First-principles data

HgZnSeTe (space group R3m), (11-20) surface, 4.3 Å film
functional: HSE06
calculated E$_{g}$: 2.41 eV

hexagonal La2O3 (space group P-3m1), (11-20) surface, 9.8 Å film
functional: HSE06@PBE
calculated E$_{g}$: 4.02 eV
experiment: bulk La2O3 (P-3m1): band gap 5.5 eV (optical edge)

ordered Ga$_{0.5}$Al$_{0.5}$Sb(11$\bar{2}$0) slab (space group R3m, no. 160), slab thickness = 8.6 Å
functional: HSE06@PBE
calculated E$_{g}$: 1.15 eV

ilmenite CdSnO$_{3}$
functional: PBEsol
calculated E$_{g}$: 1.04 eV
experiment: band gap 3.07 eV (ilmenite)

MgAu$_{2}$TiGe$_{2}$ (space group R3m, no. 160)
functional: PBE
calculated E$_{g}$: 0.18 eV

ordered ScTa$_{0.5}$Nb$_{0.5}$O$_{4}$ (space group P2, no. 3)
functional: HSE06
calculated E$_{g}$: 5.26 eV

HfPt$_{2}$Se$_{5}$Te(010) slab (space group Cm, no. 8), slab thickness = 5.6 Å
functional: PBEsol
calculated E$_{g}$: 0.00 eV

B2 HfRu (space group Pm-3m)
functional: PW91+SOC
calculated E$_{g}$: 0.00 eV

SnPbZrTiO$_{6}$ (space group Imm2, no. 44)
functional: HSE06
calculated E$_{g}$: 2.78 eV

high quartz (SiO$_{2}$)
functional: PBE+D3
calculated E$_{g}$: 6.22 eV
experiment: SiO2 (phase not stated): band gap 9.0 eV (indirect)

KYS$_{2}$(11$\bar{2}$0) slab (space group R$\bar{3}$m, no. 166), slab thickness = 4.0 Å
functional: HSE06@PBE
calculated E$_{g}$: 4.09 eV
experiment: KYS2 (R-3m): band gap 4.01 eV (doped, band edge in photoluminescence excitation)

LaNiBN(001) slab (space group P4/nmm, no. 129), slab thickness = 14.9 Å
functional: PBE
calculated E$_{g}$: 0.00 eV
experiment: bulk LaNiBN (P4/nmm): band gap 0 eV (a metal, no gap)

AlBAs$_{2}$ (space group R3m, no. 160)
functional: HSE06
calculated E$_{g}$: 1.21 eV

Co2AlBi (space group P2_1, No. 4), (001)-oriented surface, slab thickness = 10.0 Å
functional: PBE
calculated E$_{g}$: 0.00 eV

ordered PdGe$_{0.25}$Si$_{0.75}$ (space group Pm, no. 6)
functional: PBE
calculated E$_{g}$: 0.00 eV

CdV2O6 (space group C2/m), (010) surface, 7.2 Å film
functional: SCAN
calculated E$_{g}$: 3.07 eV

ordered SnSi$_{0.5}$Ge$_{1.5}$N$_{4}$ (space group Pm, no. 6)
functional: PBEsol
calculated E$_{g}$: 1.34 eV

hexagonal-diamond Ge(0001) slab, 16.5 Å thick hydrogen-passivated film
functional: HSE03
calculated E$_{g}$: 0.53 eV

IrCu(11$\bar{2}$0) slab (space group P$\bar{6}$m2, no. 187), slab thickness = 4.0 Å
functional: PBE
calculated E$_{g}$: 0.00 eV

scheelite-type ZrGeO$_{4}$(001) slab, slab thickness = 5.3 Å
functional: HSE06@PBE
calculated E$_{g}$: 5.56 eV

beta-NaFeO2-type LiInSe$_{2}$(010) slab, slab thickness = 12.6 Å
functional: HSE06@PBE
calculated E$_{g}$: 2.72 eV
experiment: bulk LiInSe2 (orthorhombic, Pna21): band gap 2.86 eV (direct)

BiSbTe$_{3}$ (space group C2/m, no. 12)
functional: HSE06
calculated E$_{g}$: 0.28 eV

Sr$_{3}$SnHf$_{2}$O$_{9}$ (space group Cmmm, no. 65)
functional: r2SCAN
calculated E$_{g}$: 4.73 eV

ordered CdS$_{0.8}$Se$_{0.2}$(11$\bar{2}$0) slab (space group R3m, no. 160), slab thickness = 8.5 Å
functional: HSE06@PBE
calculated E$_{g}$: 2.39 eV

ordered In$_{0.5}$Al$_{0.5}$P$_{0.75}$As$_{0.25}$ (space group Pm, no. 6)
functional: HSE06@PBE
calculated E$_{g}$: 1.70 eV

ScAlN2 (space group P3m1), (11-20) surface, 10.0 Å film
functional: vdW-DF-C09
calculated E$_{g}$: 2.31 eV

NiCu$_{6}$(100) slab (space group C2/m, no. 12), slab thickness = 4.1 Å
functional: r2SCAN
calculated E$_{g}$: 0.00 eV

NaSbO2 (space group C2/c), (110) surface, 9.2 Å film
functional: r2SCAN
calculated E$_{g}$: 2.21 eV

NbSi$_{2}$, (0001)-cut slab, ≈13 Å thick, Nb → Ta substitution at the outermost Nb sites
functional: LDA
calculated E$_{g}$: 0.00 eV

rock salt BaO(001) slab, slab thickness = 11.2 Å
functional: PBEsol
calculated E$_{g}$: 2.11 eV
experiment: bulk BaO (NaCl structure, Fm-3m): band gap 3.98 eV (2 K, direct, at X)

HfZrSe6 (space group Pm), sheet, 2 layers
functional: LDA
calculated E$_{g}$: 0.00 eV

SrCaSi (space group Pnma)
functional: HSE06@PBE
calculated E$_{g}$: 0.85 eV